Computed values

LiNiO2 (C2/c) / AM05 (remark: doubtful: it includes the strain energy of another functional's geometry) / E_f: -1.29 eV/atom; vs expt.: LiNiO2 (R-3m): formation enthalpy -593.2 kJ/mol (powder, 298 K, high-temperature oxide melt drop solution calorimetry)
LaCu3As2 (P-3m1, no. 164), using the LaCu3P2 cell parameters / OFR2 / calculated VBM–CBM gap: 0.00 eV
Cs2MnF2Cl4 (I4/mmm, no. 139) / GGA-PBEsol / largest atomic spin magnetic moment: 2.787 μ_B / magnetocrystalline anisotropy per atom (positive favours an easy axis over an easy plane): -0.010 meV/atom / MAE per unit volume (positive for easy-axis anisotropy): -0.061 MJ/m³ / mL (most magnetic element): 0.002 μ_B
CaSbAsO6 (P-31m, no. 162) / AM05 / effective mass of electrons: 0.51 m_0
Au2AlGaS4 (I222, no. 23) / r²SCAN+D3(BJ) / average volume per atom: 21.3 Å^3/atom
O1-NiO2 (P-3m1, no. 164), +1.6% strain applied along the [1-100] axis / LDA (remark: doubtful: it relaxed to a cell whose proportions differ from the given one's by over 8%) / average volume per atom: 9.3 Å^3/atom
stannite Cu2ZnSnSe4, +4.5% shear deformation between [110] and [001] / HSE / calculated direct gap Eg,dir: 0.563 eV; vs expt.: unstrained Cu2ZnSnSe4 (tetragonal, I-4): band gap 1.0 eV
MnFe2PdPt2 (P4mm, no. 99), using the MnFe2PdNi2 cell parameters / MACE-MPA-0 (machine-learned potential) / bulk modulus: 314 GPa
Pt3PdIn2 (P4/mmm, no. 123) / GGA-PBEsol (remark: doubtful: the cell is unstable against strain in DFT) / stiffness matrix element C44: 64.87 GPa / Poisson's ratio νH in the Hill approximation: 0.414
InSe (P63/mmc), started as wurtzite / r²SCAN+SOC / mean density of states in a window of roughly ±0.2 eV centred on EF: 0.477 states/eV per atom / Fermi velocity averaged over the Fermi surface: 6.223 10⁵ m/s
fergusonite LuNbO4, -1% strain applied along the [010] axis / r²SCAN / effective mass of electrons: 1.81 m_0
Sn2SbTeSe3 (C2, no. 5) / SevenNet-0 (machine-learned potential) / average volume per atom: 31.2 Å^3/atom
A-type La2O3, +5.4% shear deformation between [11-20] and [1-100] / GGA-PBEsol / calculated direct gap Eg,dir: 3.881 eV; vs expt.: La2O3 (C-form, Ia-3): optical gap 5.6 eV (film, onset of strong absorption, UV absorption edge)
Chevrel-phase Mo3Te4, (11-20) biaxial strain, ε = -0.8% / HSE / calculated VBM–CBM gap: 0.00 eV; vs expt.: unstrained Mo3Te4 (hR15, R-3): band gap 0 eV (a metal, no gap)
InGa4P5 (Cm, no. 8) / GGA-PBEsol (remark: doubtful) / effective mass of electrons: 0.30 m_0
Ta3Ni (Cmmm, no. 65), 8 GPa / LDA / mean density of states in a window of roughly ±0.2 eV centred on EF: 0.942 states/eV per atom / Fermi velocity averaged over the Fermi surface: 3.946 10⁵ m/s
Ga2B2N3Sb (P3m1, no. 156) / LDA / mean density of states in a window of roughly ±0.2 eV centred on EF: 0.180 states/eV per atom
BaSrHf2O6 (R3m) / BEEF-vdW (remark: doubtful) / E_f: -3.46 eV/atom
ZrHf2GeO8 (Cm) / GGA-PBEsol / E_f: -3.10 eV/atom
CaGeAs2O8 (C2/m, no. 12) / GGA-PBEsol / average volume per atom: 12.5 Å^3/atom
Sn6Ge5Si (P3m1) / vdW-DF-cx (remark: doubtful: it includes the strain energy of another functional's geometry) / E_f: 0.11 eV/atom
W6Ni7 (R-3m, no. 166), (0001) biaxial strain, ε = +0.5% / MEAM (force field) / strain energy per atom: 159.0 meV/atom / half-trace of the in-plane stress tensor (compression negative): -7.949 GPa
Ba2LaTaO6 (R-3, no. 148) / r²SCAN (remark: doubtful: the cell's symmetry or starting geometry may have kept it from a lower structure) / hole effective mass mh* harmonically averaged over directions: 1.878 m_0
YScTi2V2Ir4 (C222), -3% biaxial strain in the (001) plane / MACE-MPA-0 (machine-learned potential) (remark: doubtful: it relaxed to a cell whose proportions differ from the given one's by over 8%) / strain energy per atom: 20.40 meV/atom / half-trace of the in-plane stress tensor (compression negative): -5.909 GPa